We ran r²SCAN on HfNi4As2 [P42/mnm] (remark: the magnetic order is undecided) and found that its largest atomic magnetic moment is 0.09 Bohr magnetons, its saturation magnetization is 0.05 T, its magnitude of the spin polarisation P at the Fermi energy is 4 % and its energy of the lowest non-ferromagnetic order relative to the ferromagnetic state is 0.0 meV per magnetic atom. We ran r²SCAN on a (0001) slab of MoNiP8 [P-31c, #163] (no spin) and found that its surface formation energy is 1.04 J/m². We ran r²SCAN on a (100) slab of cubic iron germanide and found that its surface formation energy is 1.17 J/m². When the (100) surface of AlTeI [Pnma] is calculated with r2SCAN+rVV10, the ionization energy is 6.15 eV. We ran r²SCAN on La3B2N4 [Immm, #71] and found that its net magnetization is 0.00 μB per atom. When Fe4Si [I4/m] is calculated with r²SCAN, the lowest antisite pair formation energy is 0.29 eV. When Ca5Ni9P7 [P-6, #174] is calculated with r2SCAN+rVV10, the bulk modulus B0 is 85 GPa. When CdAl4Sb4S [R3m, #160] is calculated with r²SCAN, the crystallographic density Dx is 4.28 g/cm³, the decomposition energy ΔEd (compound minus competing phases) is 9 meV atom⁻¹ and the atomisation energy per atom is 3.25 eV atom⁻¹. We ran a hybrid's calculation of manganese's light (HSE06 ΔSCF on r2SCAN+U's structure, scaled to measurement) on ordered Mg0.2Zn0.8S [I-4, #82] (ion: Mn2+, site: Zn) and found that its Mn²⁺ emission energy is 2.135 eV. When MgZr6Sn [P-6m2, #187] is calculated with r²SCAN, the shear modulus is 47 GPa and the tensile modulus is 121 GPa. We ran a search for surface states (r2SCAN) on mullite-type PbAlO(BO3) (face: (0 1 2)) and found that its calculated total extent of surface states into the band gap is 0.01 eV, its calculated intrusion of filled surface bands into the bulk gap is 0.00 eV and its calculated extent of unoccupied surface states into the band gap is 0.01 eV. We ran r2SCAN+rVV10 on a (102) slab of ThCr2Si2-type SrPd2Sb2 and found that its WF is 3.65 eV.